Simulation summary

Crystal  Symmetry  System  Method  Atomic volume [A^3/atom]  expt.
Au-Cu compound AuCu  Pm-3m, cubic  -  r²SCAN+D3(BJ)-ATM  14.4  AuCu (P4/mmm): volume 14.39 Å³/atom (diffraction)
AlGa3PAsSb2  Pm, monoclinic  -  SevenNet-0 (machine-learned potential)  25.8  -
Ca2LaInO  P4/mmm  -  PBEsol  23.5  -
stannite Cu2MnSnS4  I-42m, tetragonal  (110)-plane biaxial strain: +1.5%  r²SCAN  20.7  -